Calculated properties

Compound, Symmetry, Case, measured, Theory, Result
Zr3Ti2VNi2, "C2, no. 5", -, -, GGA-PBEsol, mean atomic volume 16.2 Å3/atom
Pt6Ga8Si, R-3, -, -, HSE, average DOS within approximately ±0.4 eV of the Fermi level 0.178 states/eV per atom
InGa3Al3As7, "R3m, no. 160", -2.25% equibiaxial strain in (0001), -, r2SCAN+D4, "directional harmonic mean hole mass ⟨1/m_h*⟩⁻¹ 0.268 m₀; strain energy 12.65 meV atom⁻¹; average in-plane normal stress (+ tensile, − compressive) -3.997 GPa"
MoPtAl, "Cmmm, no. 65", -, -, PBEsol+DMFT, largest paramagnetic-state d-shell local moment at long times 0.124 μB; largest instantaneous d-shell magnetic moment 1.764 μB; quasiparticle mass enhancement 1.099
Mn2AgAl3, "P4/mmm, no. 123", -4.5% [001] uniaxial strain, -, PBEsol+DMFT, largest paramagnetic-state d-shell local moment at long times 1.939 μB; largest instantaneous d-shell magnetic moment 2.555 μB
HfCoGa2, "Cmcm, no. 63", +1% equibiaxial strain in (100), unstrained HfCoGa2 (I4mm): volume 15.17 Å³/atom (diffraction), PET-OMat-S (machine-learned potential), mean atomic volume 15.5 Å3/atom
Ni2AgCu2Al5, "C2/m, no. 12", +2.4% equibiaxial strain in (010), -, GGA-PBEsol, mean atomic volume 14.3 Å3/atom
ordered AgI2Br0.5Cl0.5, "Pm, no. 6", -, -, r²SCAN, average of the 4 shortest interatomic distances from the Ag site 2.737 angstrom
Be8HfTa3, "Fmmm, no. 69", -, -, SCAN+rVV10, formation energy per atom -0.17 eV/atom
Ti, P6/mmm, +0.5% uniaxial strain along [0001], -, MEAM (force field), strain energy 0.071 meV atom⁻¹; uniaxial tensile stress (negative in compression) 0.294 GPa
TlInP2S6, P21, -, -, M05, calculated minimum direct energy gap 3.645 eV
AlB4NP4, "R3m, no. 160", -, -, GGA-PBEsol, formation energy per atom -0.15 eV/atom